First-principles data

MoSSe (space group R3m), isolated sheet, 2 layers / HISS / calculated energy band gap: 1.7 eV [experimental value: MoSSe (P3m1): band gap = 1.96 eV (film, 1 layer, 13 K, scanning tunnelling spectroscopy)]
TiBi2 (space group Fddd) / HSE / calculated energy band gap: 0.0 eV